Co1 Fe2 Pd5 in P4/mmm / EAM (force field) / average volume per atom: 14 Å³/atom
L10 NiCu / DFT (PBEsol) / E$_{f}$: 0.0 eV per atom
Ba2SnTiO6 in Amm2, -1% biaxial strain in the (001) plane / DFT (PBEsol) / longest Ti–neighbour distance in the first coordination sphere: 1.933 angstrom / (001) out-of-plane strain: 0.637 %
VMnB in Fmmm, on the lattice of NbMnB / DFT (PBEsol) / net magnetization: 0.3 μB/atom
Rb5AgTe3 in P-62m, at 2 GPa / DFT-LDA / effective mass of electrons: 0.20 m₀
TiNbRu2 in P4/mmm, -1.5% uniaxial strain along [110] / DFT (PBEsol) / mean transverse strain ε$_{trans}$: 0.539 %
Co1 Fe5 Se6 in P$\bar{3}$m1 / PET-OMat-S (machine-learned potential) (remark: without LO-TO splitting) / highest phonon wavenumber at q = 0 (without LO–TO splitting): 180 cm-1
Hf1 N3 Nb1 Zr1 in Imm2, keeping the HfTiNbN$_{3}$ lattice / DFT (PBEsol) / average nearest-neighbor distance: 2.165 angstrom / Zr-site bond length averaged over the 6 nearest neighbours: 2.202 angstrom
ordered HfS$_{0.5}$SeTe$_{0.5}$ in P3m1, under 1.5 GPa / rev-vdW-DF2 / mean density of states in a window of roughly ±0.2 eV centred on E$_{F}$: 0.173 states/eV per atom
ordered InCl$_{0.5}$Br$_{0.5}$ in P4/mmm / r2SCAN meta-GGA / hole conductivity effective mass (directional harmonic mean): 0.303 m₀
Al2 In1 N4 Y1 in P$\bar{4}$2m / RPBE / average volume per atom: 14 Å³/atom
ordered Hf$_{0.5}$Zr$_{0.5}$NI, two-dimensional (2D) nanosheet / DFT (PBE) / conduction band minimum below the vacuum level: 4.3 eV
Cl1 Cs2 F1 in R$\bar{3}$m / revPBE+D3(BJ) / E$_{f}$: -2.4 eV per atom
Co1 O2 Zn1 in P3m1, (0001) in-plane biaxial strain of -2% / PET-OMat-S (machine-learned potential) (remark: not the ground state) / average volume per atom: 12 Å³/atom
Al2 Pd1 in Fm$\bar{3}$m / EAM (force field) / average volume per atom: 18 Å³/atom
ordered Hf$_{0.5}$Ti$_{0.5}$O$_{2}$ in Pc / DFT (PBEsol) / E$_{f}$: -3.4 eV per atom; vs expt.: HfTiO4 (orthorhombic alpha-PbO2 type, disordered, Pbcn): formation enthalpy -2034 kJ/mol (powder, 298 K, oxide-melt solution calorimetry with tabulated oxide enthalpies)
La2 Lu1 O6 Y1 in P3m1, P3m1 ordering, 30% unlike pairs / BLYP (remark: doubtful: it includes the strain energy of another functional's geometry) / energy per atom referenced to the P3m1-ordered phase with 20% unlike pairs: -5.719 meV atom⁻¹
C4 Hf1 Si3 in P3m1 / HSE06 hybrid DFT / calculated E$_{g}$: 1.6 eV
Ag2 Li7 N3 in R$\bar{3}$m / MACE-MPA-0+D3(BJ) (machine-learned potential) / second-order elastic constant C$_{44}$: 21.00 GPa
Al1 N6 Sc5 in C2/m / r2SCAN meta-GGA / a-axis lattice constant: 16.29 angstrom / lattice constant b: 3.139 angstrom / lattice parameter c: 5.451 angstrom / crystallographic density D$_{x}$: 4.238 g/cm3 / average nearest-neighbor distance: 2.194 angstrom / β (conventional cell): 109.3 °
gallium arsenide / DFT (PBEsol) / G$_{H}$: 41.69 GPa / VRH Young's modulus: 104.5 GPa / second-order elastic constant C$_{11}$: 109.3 GPa / second-order elastic constant C$_{12}$: 51.30 GPa / second-order elastic constant C$_{44}$: 53.18 GPa; vs expt.: shear modulus 46.6 GPa, Young's modulus 119 GPa (single crystal), C11 118.8 GPa (single crystal, 300 K), C12 53.5 GPa (293 K), C44 59.9 GPa (zincblende, single crystal, 77 K)
Nb1 O9 Rb1 V3 in Pmn2$_{1}$ / r2SCAN meta-GGA / net magnetization: 0.2 μB/atom
C2 Mn7 V1 in P4/mmm / r2SCAN meta-GGA (remark: doubtful) / total density of states (TDOS) at E$_{F}$: 0.826 states/eV per atom / spin polarization P close to the Fermi level: 17.77 % / largest local magnetic moment (spin contribution): 3.296 Bohr magnetons
wurtzite gallium phosphide in P6$_{3}$mc / r2SCAN meta-GGA / Debye temperature from elastic wave velocities: 444.7 K; vs expt.: GaP (sphalerite, F-43m): Debye temperature 446 K